Simulation summary

* Au, at 3 GPa: MS2 volume 17 Å³ per atom [lab value: Au (Fm-3m) at ambient pressure: volume 16.96 Å³/atom (diffraction)]
* cubic ReO₃ (No. 221): MACE-MPA-0 (machine-learned potential) volume 14 Å³ per atom [lab value: volume 13.02 Å³/atom (diffraction)]
* 2H-SnS2 (P-3m1), -1% biaxial strain in the (0001) plane: PBE+D3 volume 23 Å³ per atom
* YRu3B2 (P6/mmm): PET-OMAD-S (machine-learned potential) volume 13 Å³ per atom [lab value: volume 13.13 Å³/atom (diffraction)]
* face-centered cubic Li: GGA-PBEsol volume 20 Å³ per atom [lab value: volume 21.35 Å³/atom (diffraction)]
* YNiSb (F-43m), at 4.5 GPa: BLYP volume 21 Å³ per atom [lab value: YNiSb (F-43m) at ambient pressure: volume 20.96 Å³/atom (diffraction)]
* RuZr₃N₄ (No. 139): MACE-MPA-0 (machine-learned potential) volume 12 Å³ per atom
* hcp Sc (No. 194), [0001] axis strained uniaxially by -3%: GGA-PBEsol volume 23 Å³ per atom [lab value: unstrained Sc (P63/mmc): volume 24.81 Å³/atom (diffraction)]